At the r²SCAN level, Co3 Ir3 W2 (#6) shows a volume of 13.3 Å³/atom.
At the SevenNet-0 (machine-learned potential) level, Ba1 Cd1 Na1 Sb1 (#131) shows a volume of 33.1 Å³/atom.
Experimentally, As2 O5 (P212121) has a volume of 12.07 Å³/atom (diffraction). According to r²SCAN, As2 O5 (#15) has a volume of 11.3 Å³/atom.
According to HSEsol, Pd1 Si1 Ti1 (#186) has a volume of 14.7 Å³/atom.
According to rev-vdW-DF2, Mo2 Se6 Ta1 (#8) (biaxially strained by -1.6% in the (001) plane) has a volume of 20.3 Å³/atom.
As measured, unstrained YbAsO4 (I41/amd) has a volume of 12.64 Å³/atom (293 K, diffraction). According to MACE-MPA-0 (machine-learned potential), zircon-type YbAsO4 (-3% uniaxial deformation along [001]) has a volume of 14.0 Å³/atom.
Experiment gives SiS2 (I-42d) at ambient pressure a volume of 21.34 Å³/atom (diffraction). According to rev-vdW-DF2, CdI2-type SiS2 (pressure: 4 GPa) has a volume of 16.7 Å³/atom.
According to HSE06, K2 Se2 Zn1 (#72) has a volume of 29.9 Å³/atom.
According to LDA, Cr1 Cs1 Se2 (#166) has a volume of 24.5 Å³/atom.
According to GGA-PBEsol, Pt1 Si4 (#68) (pressure: 7.5 GPa) has a volume of 14.4 Å³/atom.
At the GGA-PBEsol level, Ba2AsH (P4/nmm) shows a volume of 27.5 Å³/atom.
At the r²SCAN level, Nb11 Ta1 (#65) (pressure: 9 GPa) shows a volume of 17.2 Å³/atom.
According to PET-OMat-S (machine-learned potential), Co2 Cu2 In3 Sb3 (#156) has a volume of 19.9 Å³/atom.
At the MEAM (force field) level, C1 Si4 (#44) (biaxially strained by +3% in the (001) plane) shows a volume of 16.7 Å³/atom.
At the SOGGA level, ZnGeO3 (Amm2) shows a volume of 14.2 Å³/atom.
According to OFR2, Ni2 Np1 Si2 (#139) (remark: not the ground state) has a volume of 14.6 Å³/atom.
At the SevenNet-0 (machine-learned potential) level, Ag4 Cd2 Ge1 S8 Si1 (#6) (biaxially strained by +1% in the (001) plane) shows a volume of 23.6 Å³/atom.
At the GGA-PBEsol level, Al2CoCu2 (I4/mmm) shows a volume of 11.8 Å³/atom.
At the GGA-PBEsol level, FeAgO4 (I-4) (+1.6% biaxial strain in the (100) plane) shows a volume of 14.7 Å³/atom.
According to GGA-PBEsol, ZnMoH6 (R-3m) has a volume of 6.1 Å³/atom.
At the GGA-PBEsol level, Eu1 Ru4 Sb12 (#204) shows a volume of 23.4 Å³/atom.
At the PET-OMat-S (machine-learned potential) level, Fe7 Ni2 (#164) (biaxially strained by +1.2% in the (0001) plane) shows a volume of 11.7 Å³/atom.
According to GGA-PBEsol, Co2 Cu2 Ni1 (#166) has a volume of 10.8 Å³/atom.
At the MACE-MPA-0+D3(BJ) (machine-learned potential) level, Br1 Cl1 I1 Y1 (#2) shows a volume of 30.6 Å³/atom.